First-principles data

compound  symmetry  system  expt.  theory  remark  result
Ta2NbN3  P-6  -2% biaxial strain in the (10-10) plane  -  PBEsol  -  lattice constant c 2.837 Å; volumetric mass density 12.56 g cm⁻³; mean distance to the closest neighbouring atom 2.057 Å; minimum first-shell coordination distance d_min of Nb 2.131 Å; maximum distance from Nb to its first-shell neighbors 2.150 Å; out-of-plane strain normal to (10-10) 1.509 %
HfTaC2  P4/mmm  -  -  PBEsol  -  bulk elastic modulus 300 GPa
GaAgKCsCl₆  P4₂/mmc  -  -  PBE  doubtful: the gap is so narrow that the bands may be inverted  average electron effective mass 0.30 m0
Sn3In  Pm-3m  -  -  WC  -  theoretical VBM–CBM gap 0.00 eV
BaNiSe2  R-3m  -1% biaxial strain in the (0001) plane  -  PBEsol  -  net spin moment 0.00 Bohr magnetons per atom
β-SrCN₂  -  -  -  HSE06@PBE  -  theoretical direct band gap 5.279 eV
alpha-MoO3  Pnma  +2% uniaxial strain along [100], other dimensions held  MoO3 (orthorhombic alpha-MoO3, Pnma): smallest direct gap 3.2 eV (nanostructure, diffuse reflectance spectroscopy)  HSE06@PBE  -  theoretical direct band gap 4.250 eV
M'-TaDyO₄  -  -  volume 12.36 Å³/atom (diffraction)  CHGNet 0.3.0 (machine-learned potential)  -  volume per atom 12.6 A^3/atom
hexagonal VSi₂  -  -  -  LDA  -  density of states within about 0.2 eV of the Fermi energy 0.580 states/eV per atom
Cr₄CN₃  Pm-3m  -  -  PBE  not the ground state; doubtful  volume per atom 8.9 A^3/atom
V₃AgBa₄O₁₂  Im-3m  -  -  r²SCAN  -  maximum local spin moment 0.000 μ_B
Ag₃W₄  Fmm2  -4.5% uniaxial strain along [001]  -  RPBE  -  theoretical VBM–CBM gap 0.00 eV
Bi₄AlIn₃  P3m1  -  -  MACE-MPA-0+D3(BJ) (machine-learned potential)  -  bulk elastic modulus 39 GPa
PbZrBa₂O₆  P4/mmm  -  -  PBEsol  doubtful  static k value 66.9
Sc₂ZnO₄ spinel  -  -  -  SevenNet-l3i5 (machine-learned potential)  without LO-TO splitting  maximum zone-center phonon frequency (no LO-TO splitting) 582 cm-1
HgSiNP  P3m1  -1.5% uniaxial strain along [11-20]  -  PBE  -  strain energy Es 1.537 meV atom⁻¹; longitudinal stress in uniaxial tension (+) or compression (−) -1.773 GPa